Sr2FeIr4Ge3 [P-4m2], -1.5% uniaxial strain along [110] by r²SCAN -> volume 19 Å³/atom
Al₇As₄Sb₃ [R3, #146], under uniaxial strain of +2.4% in the [0001] direction by PBEsol -> volume 26 Å³/atom
SnCu₃ [P6₃/mmc, #194] by PET-OMat-S (machine-learned potential) -> volume 14 Å³/atom; vs measured: SnCu3 (Cmcm): volume 14.29 Å³/atom (293 K, diffraction)
Al₈W [I4/mmm, #139] by HSEsol -> volume 16 Å³/atom
HfZr₄SiN₂ [P6̄m2, #187], (0001) biaxial strain, ε = -1.2% by PBEsol -> volume 16 Å³/atom
ZrKTe₂ [R3m, #160] by TM -> volume 30 Å³/atom
Cd₅MgS₆ [C222, #21] by PBEsol+D3 -> volume 24 Å³/atom
In₅SbAlN₇ [R3m, #160] by PET-OMAD-S (machine-learned potential) -> volume 12 Å³/atom